Within r2SCAN, cubic Be1 Co2 S4 (space group Fd-3m, #227) is found to have a calculated bandgap energy of 0.73 eV. trigonal B2 Mo1 S4 (space group P3m1, #156) was studied in HSE06, where its calculated bandgap energy equals 1.90 eV. Within r2SCAN, Rb3Ba2Cu2 (space group P-6m2) is found to have a calculated bandgap energy of 0.00 eV. orthorhombic Ag2 Ge1 S3 (space group Cmc2_1, #36) was studied in DD-r²SCANH with spin-orbit coupling, where its calculated bandgap energy equals 1.80 eV. Experiment gives it an optical gap of 2.04 eV (extrapolated as for an indirect gap, at an unstated temperature, by diffuse reflectance, on a polycrystalline sample). roquesite (copper indium sulfide) was studied in r2SCAN, where its calculated bandgap energy equals 0.36 eV. Experiment gives it a band gap of 1.53 eV (chalcopyrite, 300 K). Within DD-r²SCANH with spin-orbit coupling, 1T-germanium disulfide (space group P-3m1, #164) is found to have a calculated bandgap energy of 1.50 eV. Experimentally, GeS2 (amorphous) has an optical gap of 3.2 eV (298 K, approximate). cubic ordered In0.875Ga0.125P (space group F-43m, #216) was studied in HSE06, where its calculated bandgap energy equals 1.41 eV. Within DD-r²SCANH with spin-orbit coupling, TiSeO4 (space group Pna21) is found to have a calculated bandgap energy of 4.39 eV. Within r²SCAN+U, monoclinic O9 Sr2 V3 (space group Cc, #9) is found to have a calculated bandgap energy of 1.58 eV. tetragonal C2 Cs1 K1 Pd1 (space group P4_12_12, #92) was studied in HSE06, where its calculated bandgap energy equals 2.43 eV. Within HSE06, triclinic F8 H14 Mg11 N2 O20 Zn1 (space group P1, #1) is found to have a calculated bandgap energy of 4.95 eV. Within HSE06, Ga3PTe3 (space group Pc) is found to have a calculated bandgap energy of 0.58 eV. Within r²SCANh, tetragonal O7 Se3 Si2 Sm4 (space group I4_1/amd, #141) (remark: 4f levels left out) is found to have a calculated bandgap energy of 3.41 eV. Within HSE06, triclinic Ca1 F18 N1 O1 P3 (space group P1, #1) is found to have a calculated bandgap energy of 4.68 eV. Within r2SCAN, trigonal As6 Hf1 Ta4 W1 (space group P3m1, #156) is found to have a calculated bandgap energy of 0.00 eV. tetragonal Cs1 In1 O2 (space group P4_12_12, #92) was studied in r²SCAN+rVV10, where its calculated bandgap energy equals 2.47 eV. Sc2GeSe4 (space group R-3m) was studied in HSE06, where its calculated bandgap energy equals 1.78 eV. Pd2Si (space group P-62m) was studied in r2SCAN, where its calculated bandgap energy equals 0.00 eV. When it is measured, the band gap is 0 eV (a metal, no gap). Within r²SCAN+rVV10, orthorhombic Ag2 As2 Ga1 Nb1 O10 (space group Pna2_1, #33) is found to have a calculated bandgap energy of 2.49 eV. Within r2SCAN, tetragonal Ge3 Sb2 Zn1 (space group P-42_1m, #113) is found to have a calculated bandgap energy of 0.00 eV. ε-bismuth oxide (space group Pccn, #56) was studied in DD-RSH-CAM with spin-orbit coupling, where its calculated bandgap energy equals 3.76 eV. In experiments on Bi2O3 (P21/c), the band gap is 2.8 eV (approximate). tetragonal ordered Mg0.25Zn0.75Te (space group I-42m, #121) was studied in HSE06, where its calculated bandgap energy equals 2.45 eV. Experiment gives Mg0.25Zn0.75Te (alloy, F-43m) a band gap of 2.4 eV (UV-vis-NIR transmittance). triclinic Ac3 Be4 Nd1 O10 (space group P1, #1) was studied in HSE06 (remark: 4f levels left out), where its calculated bandgap energy equals 5.74 eV. Within G0W0 with spin-orbit coupling, rhombohedral O8 Pb1 Sn3 (space group R-3, #148) is found to have a calculated bandgap energy of 1.72 eV.